According to HSE, CuPt-ordered GaAs0.5P0.5 has an average volume per atom of 21.6 A^3/atom.
According to r²SCAN+rVV10, Al4SnO7 (Pmn2_1, #31) has an average volume per atom of 13.3 A^3/atom.
At the the study of adsorption in HSE06+D4 (starting from r²SCAN's structures) level, the (10-1) surface of Sc3MoN4 (P2/c, #13) shows a CO adsorption energy (HSE06+D4) of -1.18 eV.
According to r²SCAN, Ni5ZnGa2 (Cmmm, #65) has a bulk modulus of 188 GPa.
According to r²SCAN, ZrTi2O6 (P1, #1) has an average volume per atom of 10.9 A^3/atom.
At the r²SCAN level, Sr6Mn3FeO14 (Amm2, #38) shows a bulk modulus of 149 GPa.
At the r²SCAN level, the (210) surface of Ti3W13 (Pm-3m, #221) shows an E_surf of 3.60 J m-2.
At the r²SCAN+rVV10 level, the (216) surface of La2ZrO5 (Pnma) shows an E_surf of 1.14 J m-2.
At the HSE level, defect chalcopyrite mercury selenogallate (I-4, #82) shows a calculated direct band gap of 1.89 eV and a calculated Eg (with SOC) of 1.74 eV. Measurements on HgGa2Se4 (I-4) find a smallest direct gap of 1.95 eV (thiogallate, 300 K, optical) and a band gap of 1.95 eV.
At the r²SCAN level, NiRh2InB (P4/mmm, #123) shows a heat of formation of -0.40 eV/atom.
At the r²SCAN+rVV10 level, Mg2HgCdTe4 (I-42m, #121) shows a heat of formation of -0.68 eV/atom.
At the r²SCAN+U level, NiV2Te2O10 (P-1) shows a heat of formation of -1.74 eV/atom.
At the r²SCAN level, the dilute limit of V doping in Hf3GaC2 (P6_3/mmc, #194) shows a solution energy of V of -0.10 eV, a V solution enthalpy at saturation of 0.50 eV and a V(cell with one V solute) − V(pristine cell) of -7.5 Å^3.
According to HSE, Cs3Bi2Cl6F3 (P-3m1, #164) has a calculated band gap Eg of 4.48 eV.
At the r²SCAN level, the dilute limit of Ge doping in ordered Hf0.5Ti0.5N (R-3m, #166) shows a solution energy of Ge of 3.48 eV, a Ge solution enthalpy at saturation of 3.54 eV and a V(cell with one Ge solute) − V(pristine cell) of 14.9 Å^3.
At the r²SCAN+rVV10 level, Li2SnN2 (P-3m1) shows a shear elastic modulus of 101 GPa and a Young's modulus of 240 GPa.
According to r²SCAN, the (100) surface of Ti6PtBi (Pm-3, #200) has a H2O adsorption energy ΔE_ads in the molecular state from r2SCAN of -1.06 eV.
According to HSE, PdBr (R-3m) has a calculated band gap Eg of 0.00 eV.
According to r²SCAN, 6H-Ba3ZnSb2O9 has a bulk modulus of 115 GPa.
According to r²SCAN, the (10-11) surface of LaAl2 (P6/mmm) has an E_vac − EF of 3.68 eV.
According to r²SCAN, Ca5Ni17Ge8 (Amm2, #38) has a signed spin polarisation of the current (majority +, minority −) of 0.00 %, a smallest principal plasma frequency of 1.50 eV, an ωp (maximum over directions) of 3.23 eV, a ρλ product of 22.5 10⁻¹⁶ Ω m², a ρλ along the best axis of 12.9 10⁻¹⁶ Ω m² and a ρλ along the worst axis of 52.9 10⁻¹⁶ Ω m².
At the r²SCAN+rVV10 level, the (105) surface of Ac2SnTe (I41/amd) shows an E_vac − EF of 3.26 eV.
At the r²SCAN+rVV10 level, Zn2GeSiN4 (P2_1, #4) shows a crystallographic density Dx of 5.55 g/cm³, an E_compound − E_competing phases of 6 meV atom⁻¹ and an E_coh per atom of 4.62 eV/atom.
According to RPBE, Ta2GaC MAX phase (P6_3/mmc, #194) (slab: large) has an O adsorption energy (RPBE) of -2.26 eV.
At the r²SCAN level, lutetium dodecaboride (Fm-3m, #225) shows an average volume per atom of 7.9 A^3/atom.
According to r²SCAN, the (100) surface of Cu7Sb (P21/m) has an E_vac − EF of 4.62 eV.
According to HSE, Sr3In(BO3)3 (R-3, #148) has a net magnetic moment μ of 0.00 μB per atom.
At the r²SCAN level, SrGaGe2 (P-3m1) shows an average volume per atom of 24.0 A^3/atom.
According to r²SCAN, NiPtSi (F-43m, #216) has a net magnetic moment μ of 0.00 μB per atom.
At the r²SCAN+rVV10 level, the (1-10) surface of LiTeBr4 (P-1) shows an E_surf of 0.19 J m-2.
According to r²SCAN, the (101) surface of YZr4N4 (C2/m, #12) has an E_surf of 1.46 J m-2.
At the HSE level, MgCd2ZnTe4 (I-4, #82) shows a calculated band gap Eg of 2.14 eV.